First-principles data

With DFT (r2SCAN), we obtain for Li2BON in Pmmn a cell volume per atom of 8.7 Å^3/atom.

With r2SCAN+rVV10, we obtain for BiCu2InTe4 in I-4 a cell volume per atom of 31.6 Å^3/atom.

With DFT (r2SCAN), we obtain for Y2Mn2CoGa in C2/m a largest atomic magnetic moment of 3.59 Bohr magnetons, a saturation magnetic polarisation Js of 0.75 T, a spin polarization ratio at the Fermi energy (absolute value) of 18 % and an energy of the lowest non-ferromagnetic order relative to the ferromagnetic state of 8 meV per magnetic atom.

Calculations on the (001) surface of strontium monotelluride (SrTe) in P4/nmm with r2SCAN+rVV10 yield a specific surface energy of 0.48 J/m^2.

Calculations on Si(SeO3)2 in P63mc with DFT (r2SCAN) yield a magnetization M of 0.00 Bohr magnetons per atom.

Calculations on iron digermanide (FeGe2) in P4/mmm with DFT (r2SCAN) yield a computed energy band gap of 0.00 eV. As measured, FeGe2 (I4/mcm) has a band gap of 0 eV (metallic, no gap).

Calculations on Cr4InGaC2 in P-6m2 with DFT (r2SCAN) yield a modulus of elasticity in shear of 87 GPa and an E-modulus of 209 GPa.

With r2SCAN+rVV10, we obtain for Ni3BiN in Cmcm a cell volume per atom of 13.2 Å^3/atom.

With r2SCAN+rVV10, we obtain for CdZn2TeSe2 in Cc a ΔHf of -0.69 eV atom⁻¹.

With r2SCAN+rVV10, we obtain for YSn2TaN4 in P1 a ΔHf of -0.88 eV atom⁻¹.

With DFT (r2SCAN), we obtain for LaNb3Ga2B4 in Pmmm a cell volume per atom of 13.6 Å^3/atom.

With DFT (r2SCAN), we obtain for NiSi3 in P63/mcm a density ρ of 3.84 g/cm³, an E_compound − E_competing phases of 544 meV per atom, a cohesive energy (E_coh) of 4.38 eV atom⁻¹ and a Fermi-level density of states of 0.47 per eV per atom.

With r2SCAN+rVV10, we obtain for the (001) surface of cesium dibromoiodate(I) (CsIBr2) in Pnma a specific surface energy of 0.20 J/m^2.

With DFT-PBEsol, we obtain for Pd2CoSb in Fm-3m a density ρ of 10.80 g/cm³, an E_compound − E_competing phases of 280 meV per atom and a Fermi-level density of states of 1.20 per eV per atom.

With DFT (r2SCAN), we obtain for LaIr2Al3 in Cmcm a magnetization M of 0.00 Bohr magnetons per atom.

With DFT (r2SCAN), we obtain for CdTi2Se4 in Fd-3m a modulus of elasticity in shear of 21 GPa and an E-modulus of 58 GPa.

With DFT (r2SCAN), we obtain for Ba2MoN2 in R-3 a ΔHf of -0.73 eV atom⁻¹.

With DFT (r2SCAN), we obtain for Ca3LaMnBi5 in P4/nmm a cell volume per atom of 32.6 Å^3/atom.

With r2SCAN+U, we obtain for CuHgO2 in P21/c a bulk elastic modulus of 77 GPa.

With r2SCAN+rVV10, we obtain for Hg2Zn3O5 in P21 a cell volume per atom of 13.5 Å^3/atom.

With r2SCAN+rVV10, we obtain for BiSb2S5 in C2 a ΔHf of -0.33 eV atom⁻¹.

With DFT (r2SCAN), we obtain for lanthanum(III) fluoride (LaF3) in Pm-3n a modulus of elasticity in shear of 61 GPa and an E-modulus of 159 GPa. When LaF3 (P-3c1) is measured, the shear modulus is 46 GPa and the Young's modulus is 120 GPa.

Calculations on MoNi3As3 in Pmm2 with r2SCAN+rVV10 yield a density ρ of 8.52 g/cm³, an E_compound − E_competing phases of 43 meV per atom and a Fermi-level density of states of 0.47 per eV per atom.

Calculations on Cs2Mn4BeP4 in P-4m2 with r2SCAN+rVV10 yield a largest atomic magnetic moment of 3.65 Bohr magnetons, a saturation magnetic polarisation Js of 0.00 T, a spin polarization ratio at the Fermi energy (absolute value) of 0.00 % and an energy of the lowest non-ferromagnetic order relative to the ferromagnetic state of -464 meV per magnetic atom.

Calculations on Tl2PbIn2Te3 in I4cm with r2SCAN+rVV10 yield a magnetization M of 0.00 Bohr magnetons per atom.

Calculations on Zr8NbPb3C6 in P63/mcm with DFT (r2SCAN) yield a ΔHf of -0.84 eV atom⁻¹.

Calculations on HfCo6Pd8 in P-3 with DFT (r2SCAN) yield a density ρ of 11.20 g/cm³, an E_compound − E_competing phases of 75 meV per atom, a cohesive energy (E_coh) of 4.70 eV atom⁻¹ and a Fermi-level density of states of 0.62 per eV per atom.

With DFT (r2SCAN), we obtain for Zn2Sc2O5 in Pca21 a cell volume per atom of 11.5 Å^3/atom.

Calculations on Li4Y3InF16 in P-4 with DFT (r2SCAN) yield a computed energy band gap of 6.79 eV.

With hybrid DFT (HSE06), we obtain for BaY2Te4 in C2/m a computed energy band gap of 1.59 eV.

With r2SCAN+rVV10, we obtain for Cr2Se2S in C2/c (remark: the magnetic order is undecided) a magnetization M of 0.00 Bohr magnetons per atom.

Calculations on Na8MgIn6TiS16 in R-3m with hybrid DFT (HSE06) yield a density ρ of 3.65 g/cm³ and an E_compound − E_competing phases of 31 meV per atom.